Calculated properties

## hexagonal B8Se6S9 (space group P6_3/m, #176)
HSE06+D3 results
atomic volume: 26.8 Å³ per atom

## cubic Sr3NCl3 (space group Pm-3m, #221)
hybrid DFT (HSE06) results
theoretical bandgap: 2.10 eV

## orthorhombic Hf2MnSrO6 (space group Pmc2_1, #26)
r2SCAN+U results
theoretical bandgap: 4.07 eV

## monoclinic BaAs2 (space group Pc, #7)
DFT-PBE results
ΔHf: -0.81 eV per atom

## hexagonal MoNiN2 (space group P6_3/mmc, #194)
hybrid DFT (HSE06) results
theoretical smallest direct band-gap energy Eg,dir: 0.51 eV

## rutile MnF2 (space group P4_2/mnm, #136)
r2SCAN+U results
energy of the lowest non-altermagnetic order relative to the lowest altermagnetic order: 5.1 meV per magnetic atom

## tetragonal ZnBa2N2 (space group I4/mmm, #139)
hybrid DFT (HSE06) results
theoretical bandgap: 1.34 eV

## tetragonal MnKRbCl5 (space group P4/nmm, #129)
r2SCAN+U results
largest atomic magnetic moment: 3.71 μ_B
saturation magnetisation μ_0M_s: 0.00 T
energy by which FM order is favored over the best competing order: -1 meV per magnetic atom

## monoclinic InSb (space group C2/m, #12)
DFT (r2SCAN) results
atomic volume: 28.0 Å³ per atom
experimental value: InSb (F-43m): volume 34.12 Å³/atom (diffraction)

## orthorhombic W2LuRbO8 (space group Pccm, #49)
r2SCANh results
ΔHf: -2.71 eV per atom

## Tl3MnFeS4 (space group P1)
DFT (r2SCAN) results
theoretical smallest direct band-gap energy Eg,dir: 1.44 eV

## beta-Tm2Si2O7
DFT-PBE results
ΔHf: -3.25 eV per atom